- Ni9Al2Si [P4/mmm], at 1.5 GPa: DFT (LDA) electronic DOS in a window of about ±0.4 eV centered on the Fermi energy 0.974 states/eV per atom
- Ga2Se2S [R3m]: sX-LDA (remark: doubtful: the cells may differ in a second way, such as a distortion that only some of them made, so their differences needn't come from the stated change) electron effective mass m* 0.13 mₑ
- La4RhAg3 [#25], -2.25% biaxial strain in the (100) plane: PET-OMat-S (machine-learned potential) energy relative to the unstrained structure 4.610 meV atom⁻¹, avg. in-plane stress (+ = tension) -1.175 GPa
- Pd5In [#65], +3.6% shear strain between [010] and [100]: DFT-PBEsol electronic DOS in a window of about ±0.2 eV centered on the Fermi energy 0.907 states/eV per atom, energy relative to the unstrained structure 5.403 meV atom⁻¹, shear stress σs 3.143 GPa
- Ag4SiCO6 [#6]: OFR2 (remark: doubtful: it includes the strain energy of another functional's geometry) formation enthalpy -1.0 eV atom⁻¹
- MnGaNO [#29]: PBE0 (remark: not the ground state) net magnetization 1.2 μB per atom
- Fe6PdPt3Ni4 [#1]: DFT-HSE06 (remark: doubtful: it includes the strain energy of another functional's geometry) formation enthalpy -0.3 eV atom⁻¹
- B3N2P [#42], at 2 GPa: HSE06+BSE median optical transition energy 4.778 eV
- AgInSe2 [#160]: DFT-r2SCAN electronic DOS in a window of about ±0.4 eV centered on the Fermi energy 0.140 states/eV per atom
- HfSe2 [#29]: OFR2 calculated band-gap energy 0.9 eV [experimental value: HfSe2 (P-3m1): band gap 1.1 eV]
- LaHgSbS [#166], -1.2% biaxial strain in the (0001) plane: DFT-r2SCAN energy relative to the unstrained structure 3.327 meV atom⁻¹, avg. in-plane stress (+ = tension) -1.512 GPa
- GeSi3O8 [#10]: DFT (LDA) calculated lowest direct bandgap 3.804 eV